Rb₃B₆O₁₀Br (space group R3m) / r2SCAN shifted to the HSE06 gap / absorption threshold for vertical transitions at α = 1 μm⁻¹ 6.60 eV / theoretical blueshift of the absorption onset from the bandgap 0.04 eV / absorption threshold for vertical transitions at α = 10 μm⁻¹ 7.56 eV / direct absorption coefficient at 589 nm 0.00 per μm / photovoltaic efficiency limit of a 0.5 μm film from direct optical transitions 0.0 %
Al₂FeMn (space group Cmmm) / r2SCAN / mean net atomic charge of Mn from Bader analysis -0.50 e / mean net atomic charge of Fe from Bader analysis -0.85 e / mean net atomic charge of Al from Bader analysis 0.67 e
Ga₂ScY₃ (space group Ibam) / r2SCAN / Bader volume averaged over Y sites 19.9 Å3 / Bader volume averaged over Sc sites 15.2 Å3 / Bader volume averaged over Ga sites 38.8 Å3
Ga₄RuNiY₂ (space group Amm2) / r2SCAN / plasma frequency ω_p 3.53 eV / rms Fermi velocity ⟨v_F²⟩^(1/2) 3.46 ×10⁵ m/s / ρλ 15.0 ×10⁻¹⁶ Ω m² / smallest principal plasma frequency 2.42 eV / ω_p,max 4.50 eV / ρλ product along the best axis 10.1 ×10⁻¹⁶ Ω m²
Cs₅P₂Br₂ (space group Cmce) / HSE06 / theoretical min. direct gap 0.75 eV
C16H18Cs2N4O12V2 (space group P-1) / r2SCAN+rVV10 shifted to the HSE06 gap / refractive index extrapolated to infinite wavelength 1.93 / ε_∞ 3.73 / RI at 589 nm 2.11 / long-wavelength Δn 0.567 / birefringence Δn at 589 nm 0.893 / absorption threshold for vertical transitions at α = 1 μm⁻¹ 2.64 eV
PbMn2F8 (space group I-42m) / r2SCAN+U / N_V (300 K) 2.7e+20 cm^-3 / separation of the two highest valence bands in the VBM spin channel 0.66 eV / energy separation between the spin-up and spin-down valence-band maxima 1.35 eV
NiH₂P₂O₆·6H₂O (space group P2₁/c) / HSE06 / theoretical min. direct gap 6.52 eV
Sr2TiRuO6 (space group I4/m) / r2SCAN / enthalpy of formation -2.77 eV atom⁻¹
CaC₂O₄N₄H₆ (space group P2₁/c) / r2SCAN+rVV10 / V_zz(Ca) -1.91 ×10²¹ V/m² / Ca quadrupolar asymmetry parameter η_Q 0.71 / magnitude of the Ca quadrupole coupling constant 1.89 MHz / highest pure quadrupole resonance frequency of calcium 0.383 MHz
AuLa₄SeS₂ (space group P2/m) / r2SCAN+rVV10 / plasma frequency ω_p 2.71 eV / rms Fermi velocity ⟨v_F²⟩^(1/2) 3.01 ×10⁵ m/s / ρλ 22.6 ×10⁻¹⁶ Ω m² / smallest principal plasma frequency 2.40 eV / ω_p,max 3.21 eV / ρλ product along the best axis 17.1 ×10⁻¹⁶ Ω m²
PtTiZr₂ (space group P4/mmm) / r2SCAN / R at λ = 450 nm 48 % / R at λ = 550 nm 57 % / R at λ = 633 nm 64 % / R at λ = 650 nm 64 %
ScAu2In (space group P4/mmm) / r2SCAN / mean atomic volume 19.7 Å³/atom [expt.: ScAu2In (Fm-3m): volume = 18.73 Å³/atom (diffraction)]
C₁₁H₁₆N₂O₂SiW (space group P1̄) / HSE06 / theoretical energy gap 3.07 eV
Ag₃Zr₂Sc₃ (space group Immm) / r2SCAN / color coordinate L* 77 / color coordinate a* 3 / b* 2 / chroma (C*_ab) 4
PaNaCsS₃ (space group P2₁/m) / r2SCAN+rVV10 / theoretical min. direct gap 0.56 eV / bandgap calculated with spin–orbit coupling (SOC) 0.43 eV
GaOF (space group P4₁2₁2) / r2SCAN / V_zz(Ga) -9.60 ×10²¹ V/m² / Ga quadrupolar asymmetry parameter η_Q 0.94 / magnitude of the Ga quadrupole coupling constant 39.7 MHz / highest pure quadrupole resonance frequency of gallium 22.6 MHz / V_zz(O) -10.8 ×10²¹ V/m² / O quadrupolar asymmetry parameter η_Q 0.15
Ga5Sn (space group Cmmm) / r2SCAN / V_zz(Sn) 2.87 ×10²¹ V/m² / Sn quadrupolar asymmetry parameter η_Q 0.64
Ce3In5 (space group Cmcm) / r2SCAN / density of states at the Fermi energy 0.80 per eV per atom
RhTi3Se6 (space group R-3) / r2SCAN / stiffness matrix element C11 138 GPa / stiffness matrix element C12 38.1 GPa / stiffness matrix element C13 44.6 GPa / stiffness matrix element C33 125 GPa / stiffness matrix element C44 51.2 GPa / stiffness matrix element C14 -1.2 GPa
Pd₂Li₆O₇ (space group P1̄) / r2SCAN / 4d orbital population per Pd atom (occupied states) 7.9 / centre of gravity of the occupied Pd 4d states with respect to the top of the valence band -3.84 eV / 2p orbital population per O atom (occupied states) 5.1 / centre of gravity of the occupied O 2p states with respect to the top of the valence band -2.59 eV
Ir₂WNb (space group Pmmm) / r2SCAN / plasma frequency ω_p 7.46 eV / rms Fermi velocity ⟨v_F²⟩^(1/2) 7.22 ×10⁵ m/s / ρλ 6.79 ×10⁻¹⁶ Ω m² / smallest principal plasma frequency 7.35 eV / ω_p,max 7.65 eV / ρλ product along the best axis 6.19 ×10⁻¹⁶ Ω m²
Ba2AcPaAs4 (space group P2/m) / r2SCAN+rVV10 / mean net atomic charge of Ba from Bader analysis 1.32 e / mean net atomic charge of Ac from Bader analysis 1.81 e / mean net atomic charge of Pa from Bader analysis 1.93 e / mean net atomic charge of As from Bader analysis -1.60 e
SnInZn₂Sr (space group I4mm) / r2SCAN / shortest Zn–In bond length 2.71 Å / shortest Zn–Sn bond length 2.75 Å / shortest Sr–Sn bond length 3.51 Å